Computed values

compound; symmetry; observed; functional; result
Li9Mn4Ti3O16; R3; -; DFT (r2SCAN); V/N 8.9 A^3/atom
(Se5S3)(Br2)2; Cm; -; r2SCAN+D4; enthalpy of formation 0.01 eV per atom
Ba2IrO4; I4/mmm; -; DFT (r2SCAN); "density 8.19 g/cm³; E_hull (compound itself excluded from the hull) 14 meV/atom; E_coh per atom 5.35 eV per atom; Fermi-level density of states 0.38 per eV per atom"
KNi4Se4; Cmmm; -; r2SCAN+rVV10; "density 5.07 g/cm³; E_hull (compound itself excluded from the hull) 62 meV/atom; E_coh per atom 3.95 eV per atom; Fermi-level density of states 0.70 per eV per atom"
LiSiON; Cc; -; hybrid DFT (HSE06); enthalpy of formation -1.84 eV per atom
SiH3Br; Cmc21; -; hybrid DFT (HSE06); calculated minimum direct band gap 5.95 eV
Cs2CuAuS2; C2/m; -; DFT (r2SCAN); net spin moment 0.00 Bohr magnetons per atom
Ce2NiN2; I4/mmm; -; DFT (r2SCAN); bulk elastic modulus 141 GPa
V2O5; I213; V2O5 (Pmmn): volume = 12.91 Å³/atom (diffraction); DFT (r2SCAN); V/N 28.4 A^3/atom
Cs2NiSb2; Imma; -; DFT (r2SCAN); V/N 66.3 A^3/atom
KFe4GeAs4; Amm2; -; the learned potential PET-OMATPES, at its own relaxed structure and not DFT's; "MLIP-relaxed volume 20.62 A^3/atom; E_f (MLIP energies, MLIP-relaxed geometries) -0.064 eV per atom; ΔE_MLIP vs. competing phases (all phases MLIP-relaxed) 146 meV/atom"
Rb3K5O4; P-43m; -; DFT (r2SCAN); electronic part of the relative permittivity at the r²SCAN level 3.06